First-principles data

AcMnNaO₆W in Pc
functional: r2SCAN
largest atomic moment: 4.08 μB
magnetisation: 0.00 T
lead of parallel spins over the best other order: -21 meV per magnetic atom

CdHg₂MgTe₄ in I4̄2m
functional: r²SCAN+rVV10
energy of formation: -0.46 eV/atom

AgS₂Tm in I4₁md
functional: a search for surface states (r²SCAN)
remark: a learned potential puts a cut that couldn't be used 0.08 J/m² lower; 4f levels left out
calculated reach of empty surface states into the gap: 0.08 eV
calculated reach of filled surface states into the gap: 0.00 eV
calculated part of the gap that surface states fill: 0.08 eV

MgBeS2 in I-42d
functional: r²SCAN+rVV10
energy of formation: -1.39 eV/atom

lanthanum orthoferrite (LaFeO₃)
functional: r²SCAN+U+rVV10
volume: 12.1 Å³/atom
experimental value: volume 12.10 Å³/atom (50 K, diffraction)

RhSiTe in P2₁/c, (100) surface plane
functional: r2SCAN
remark: on (100), with the saddle 0.05 eV below the gas
barrier to splitting gaseous H2 in r2SCAN: 0 eV

ClI₂Lu₂ in C2/m, (403̄) surface plane
functional: r²SCAN+rVV10
ionization energy: 4.14 eV

BeCo₂W in Fm3̄m, (211) surface plane
functional: r2SCAN
surface energy: 3.31 J/m2

AlCu₃LiO₆Sb in P6̄c2, (112̄0) surface plane
functional: r2SCAN
ionization energy: 4.99 eV

scandium orthoborate in C2/c
functional: HSE06
calculated least direct gap: 6.29 eV

Ca₂Hf₉P₁₂ in C2/m
functional: r2SCAN
net moment: 0.00 μB/atom

CNTi₂ in Pmma
functional: r2SCAN
energy of formation: -1.50 eV/atom